DFT results

- Ca2AgAuAs2, (11-20) film, about 9 Å thick, with Li for the outermost Ag: GGA-PBEsol calculated band-gap energy 0.52 eV
- Mo1 Ni5 Pt6, slab model of the (001) surface, about 11 Å thick ({110} on the underlying tetragonal axes), with Fe for the outermost Ni: GGA-PBEsol calculated band-gap energy 0.00 eV
- C1 Si1 V3 (Pnma): r2SCAN meta-GGA calculated band-gap energy 0.00 eV
- As1 In3 P2 (Pmn2_1): r2SCAN meta-GGA calculated band-gap energy 0.61 eV
- Co4 Ge1 Mn4 Si3 (Pm): r2SCAN meta-GGA calculated band-gap energy 0.00 eV
- Pt2 Rh5 (I4/mmm): r²SCAN+SOC calculated band-gap energy 0.00 eV
- K1 La1 S1 Se1 (R3m), (11-20)-oriented surface, 10.8 Å film: HSE06 hybrid DFT calculated band-gap energy 2.82 eV
- NiAs-type BaO (P63/mmc), (11-20) surface, 7.5 Å film: HSEsol calculated band-gap energy 2.03 eV; vs observed: bulk BaO (cubic, Fm-3m): band gap 3.8 eV (300 K)
- Au2 Cu1 (P-62m), (10-10)-oriented surface, 6.5 Å film: r²SCAN+D3(BJ) calculated band-gap energy 0.00 eV
- CsAsH2 (Cm), (010) surface, 5.9 Å film: HSE06 hybrid DFT calculated band-gap energy 2.49 eV
- Ba1 Co4 P4 Y1 (P4/mmm): HSE06 hybrid DFT calculated band-gap energy 0.00 eV
- TiTaPtAl3 (Amm2): HSE06 hybrid DFT calculated band-gap energy 0.00 eV
- SrHSBr (P63mc): HSE06 hybrid DFT calculated band-gap energy 5.16 eV
- SmCuSb2 (P4/nmm): HSE06 hybrid DFT calculated band-gap energy 0.00 eV
- As2 Be2 Ge1 P1 Sb1 Si1 (P1): HSE06 hybrid DFT calculated band-gap energy 0.67 eV
- Ba1 Pd1 Zn2 (Cmcm), (1 1 0)-oriented surface, 11.8 Å film: r²SCAN+SOC calculated band-gap energy 0.00 eV
- Ni1 Rh5, slab model of the (110) surface, about 8 Å thick ({100} on the underlying cubic axes), with Co for the outermost Ni: HSE06 hybrid DFT calculated band-gap energy 0.00 eV
- GdPdBi (F-43m), (110) surface, 4.7 Å film: GGA-PBEsol calculated band-gap energy 0.16 eV; vs observed: bulk GdPdBi (F-43m): band gap 0.07 eV (polycrystal, thermal activation of resistivity above room temperature)
- Ni3 Ru4, slab model of the (100) surface, about 8 Å thick ({221} on the underlying cubic axes), with Fe for the outermost Ru: HSE06 hybrid DFT calculated band-gap energy 0.00 eV
- wolframite InTaO4 (P2/c): HSE06@PBE calculated band-gap energy 5.47 eV
- Al3 Zr2 (Fdd2), (1 0 0)-oriented surface, 9.6 Å film: HSE06 hybrid DFT calculated band-gap energy 0.00 eV
- Co2 Ni1 Ru1 (R3m), (11-20)-oriented surface, 3.8 Å film: HSE06 hybrid DFT calculated band-gap energy 0.00 eV
- Mo2 Nb3 W3 (Immm), (0 1 0)-oriented surface, 9.0 Å film: HSE12 calculated band-gap energy 0.00 eV
- Al2 N1 P1 (Pmc2_1), (1 1 0)-oriented surface, 15.1 Å film: HISS calculated band-gap energy 2.66 eV